Task: estimate the DFT (LDA) result for Sc$_3$Ir$_2$Hg$_3$ (P$\bar{6}$2m).
Answer: volume 18 Å³ per atom

Q: What does PET-OMat-S (machine-learned potential) give for Ti$_2$Si$_3$ (P$\bar{4}$c2)?
A: The volume is 17 Å³ per atom.

Task: estimate the PET-OMat-S (machine-learned potential) result for Nb$_2$WCo$_4$Ag (Pmmm) (+3% uniaxial strain parallel to [100]).
Answer: volume 14 Å³ per atom

Task: estimate the hybrid DFT (HSE06) result for WNi$_8$ (I4/mmm).
Answer: volume 11 Å³ per atom

Task: estimate the DFT (r2SCAN) result for MoPd2 (Cmcm).
Answer: volume 15 Å³ per atom

Q: What does DFT (r2SCAN) give for IrPd$_5$Si$_3$ (I$\bar{4}$m2)?
A: The volume is 15 Å³ per atom.

Q: What does GFN1-xTB (tight binding) give for ZrTi$_2$SnS$_8$ (P2) (remark: doubtful: it relaxed to a cell whose proportions differ from the given one's by over 8%)?
A: The volume is 18 Å³ per atom.

Task: estimate the DFT (r2SCAN) result for TiNi$_2$Ga (P4/mmm) (biaxially strained by +1.6% in the (001) plane).
Answer: volume 13 Å³ per atom
In experiments on unstrained TiNi2Ga (Fm-3m), the volume is 12.71 Å³/atom (diffraction).

Q: What does r²SCAN+D3(BJ) give for BiIn$_2$GaTe$_6$ (Cm)?
A: The volume is 33 Å³ per atom.

Task: estimate the rVV10 result for C$_{34}$H$_{28}$N$_4$ (C2/m) (P = 3 GPa).
Answer: volume 8 Å³ per atom
In experiments on C34H28N4 (C2/m) at ambient pressure, the volume is 10.25 Å³/atom (296 K, diffraction).

Task: estimate the DFT (LDA) result for AlO (aluminum monoxide) (P4$_1$2$_1$2).
Answer: volume 15 Å³ per atom

Q: What does SCAN give for La$_3$Au$_3$AsP$_2$H$_3$ (R3)?
A: The volume is 18 Å³ per atom.

Task: estimate the DFT (r2SCAN) result for La$_2$Co$_2$Pb (R$\bar{3}$m).
Answer: volume 30 Å³ per atom

Q: What does MACE-MPA-0 (machine-learned potential) give for V3Mn3Ge2 (Pmm2)?
A: The volume is 13 Å³ per atom.

Q: What does PET-OMat-S (machine-learned potential) give for Nb7Ni (Im-3m)?
A: The volume is 17 Å³ per atom.

Task: estimate the DFT-PBEsol result for MnCu$_2$Sn (I4/mmm) (remark: not the ground state).
Answer: volume 14 Å³ per atom
In experiments on MnCu2Sn (Fm-3m), the volume is 14.72 Å³/atom (diffraction).

Q: What does PET-OMat-S (machine-learned potential) give for TiNi$_4$Pt$_5$ (P4/mmm)?
A: The volume is 14 Å³ per atom.

Task: estimate the DFT (r2SCAN) result for CoGe (cobalt monogermanide) (F$\bar{4}$3m).
Answer: volume 18 Å³ per atom

Task: estimate the DFT (r2SCAN) result for α-lead dioxide (-0.8% uniaxial strain parallel to [001]).
Answer: volume 14 Å³ per atom
When unstrained PbO2 (Pbcn) is measured, the volume is 13.49 Å³/atom (diffraction).

Task: estimate the DFT-PBEsol result for Sn$_2$Si$_4$GeC (Pm).
Answer: volume 21 Å³ per atom

Q: What does PET-OMat-S (machine-learned potential) give for PuSn$_2$ (Cmmm) (remark: doubtful: it relaxed to a cell whose proportions differ from the given one's by over 8%)?
A: The volume is 26 Å³ per atom.

Q: What does DFT-PBEsol give for CoPd$_3$Fe$_3$ (R3m)?
A: The volume is 13 Å³ per atom.

Task: estimate the DFT (r2SCAN) result for Ti$_3$Te$_4$ (C2/m) (P = 3 GPa).
Answer: volume 23 Å³ per atom

Task: estimate the r²SCAN+rVV10 result for CClN (I4mm) (P = 3 GPa).
Answer: volume 18 Å³ per atom
In the lab, CClN (Pmmn) at ambient pressure shows a volume of 21.63 Å³/atom (diffraction).